Calculated properties

DFT-PBEsol gives the Zn_Mg defect in WMg₂B₆ (space group P6/mmm) (1/8 substitution) a length of lattice vector a of 3.008 Å, a cell parameter along the c axis of 10.49 Å, an average nearest-neighbor distance at the 12-coordinate dopant site of 2.508 Å and a per-atom volume change ΔV/V0 of -0.178 %. DFT-PBEsol gives InPt₄La (space group I-4m2) (ε_biaxial = +1%, strain plane (001)) a length of lattice vector a of 5.453 Å and a cell parameter along the c axis of 7.545 Å. DFT-PBE predicts that the Cd_Zn defect in SnZnLi₂Se₄ (space group I-4) (1/4 substitution) has a length of lattice vector a of 5.999 Å, a cell parameter along the c axis of 11.52 Å, an average nearest-neighbor distance at the 4-coordinate dopant site of 2.665 Å and a per-atom volume change ΔV/V0 of 1.580 %. DFT-PBE gives Cd substituting for Cu in chalcopyrite CuAlS2 (space group I-42d) (1 in 8) a length of lattice vector a of 5.404 Å, a cell parameter along the c axis of 10.60 Å, an average nearest-neighbor distance at the 4-coordinate dopant site of 2.555 Å and a per-atom volume change ΔV/V0 of 3.115 %. DFT-PBE gives Al₂GaP₃ (space group Imm2) a length of lattice vector a of 3.895 Å, a b lattice parameter of 11.68 Å, a cell parameter along the c axis of 5.504 Å, a ρ_calc of 2.873 g/cm³, an average nearest-neighbor distance ⟨dNN⟩ of 2.383 Å and a shortest nearest-neighbor distance of 2.381 Å. DFT-PBEsol predicts that SiO₂ (space group P1) has a length of lattice vector a of 4.949 Å, a b lattice parameter of 7.131 Å and a cell parameter along the c axis of 7.139 Å. DFT-PBE predicts that the Li_Zn defect in sphalerite ZnTe (1/16 substitution) has a length of lattice vector a of 6.177 Å, an average nearest-neighbor distance at the 4-coordinate dopant site of 2.689 Å and a per-atom volume change ΔV/V0 of -0.125 %. DFT-r2SCAN predicts that β-Ag2Te (space group P21/c) has a length of lattice vector a of 8.002 Å, a b lattice parameter of 4.499 Å and a cell parameter along the c axis of 9.055 Å. Experimentally, Ag2Te (P21/c) has a = 8.162, b = 4.467, c = 8.973 Å (monoclinic beta phase, P21/c setting, on the paper's own axes).